PBEsol run on ordered Ge0.75Si0.25 (space group C2/m, No. 12) finished: lowest optical phonon at the zone centre (negative if imaginary) = 51.57 cm⁻¹
PBEsol run on ordered AlP0.25Sb0.5As0.25 (space group Pmm2, No. 25), under 2 GPa pressure finished: lowest optical phonon at the zone centre (negative if imaginary) = 57.56 cm⁻¹
LDA run on WS2, sheet finished: lowest optical phonon at the zone centre (negative if imaginary) = 299.8 cm⁻¹
MACE-MPA-0 (machine-learned potential) run on LiCuH2 (space group I-42d, No. 122) finished: lowest optical phonon at the zone centre (negative if imaginary) = 104.4 cm⁻¹
PET-OMat-S+D3(BJ) (machine-learned potential) run on B20 CoSi (space group P213, No. 198), +2.4% equibiaxial strain in (111), other strain components zero finished: lowest optical phonon at the zone centre (negative if imaginary) = 171.4 cm⁻¹
PBEsol run on ordered Mg0.5Cd0.25Zn0.25Te (space group Pm, No. 6) finished: lowest optical phonon at the zone centre (negative if imaginary) = 33.85 cm⁻¹
PBEsol+D3(BJ)-ATM run on fluorite ThO2, +2% equibiaxial strain in (001), other strain components zero finished: lowest optical phonon at the zone centre (negative if imaginary) = 257.3 cm⁻¹, mean electronic relative permittivity = 4.891, long-wavelength refractive index (mean over directions) = 2.211, birefringence (extraordinary less ordinary index) = -0.022 [expt.: unstrained ThO2 (Fm-3m): electronic permittivity = 4.7 (295 K, infrared ellipsometry); unstrained ThO2 (thorianite, Fm-3m): refractive index = 2.2 (at 589 nm)]
PBE+D3(BJ) run on LiCd2 (space group P6/mmm) finished: lowest optical phonon at the zone centre (negative if imaginary) = -32.72 cm⁻¹
PBEsol run on CaSb2O6 (space group P-31m), on the lattice of PbSb2O6 finished: lowest optical phonon at the zone centre (negative if imaginary) = 121.8 cm⁻¹, mean electronic relative permittivity = 3.554, long-wavelength refractive index (mean over directions) = 1.885, birefringence (extraordinary less ordinary index) = -0.208
PET-MAD-S 1.6 (machine-learned potential) run on CuScNF (space group P3m1) finished: lowest optical phonon at the zone centre (negative if imaginary) = -122.9 cm⁻¹
GFN1-xTB (tight binding) run on hcp Ir (space group P63/mmc), at 15 GPa finished: lowest optical phonon at the zone centre (negative if imaginary) = 78.41 cm⁻¹
PW91 run on Mg2Si (space group Fm-3m, No. 225) finished: lowest optical phonon at the zone centre (negative if imaginary) = 250.5 cm⁻¹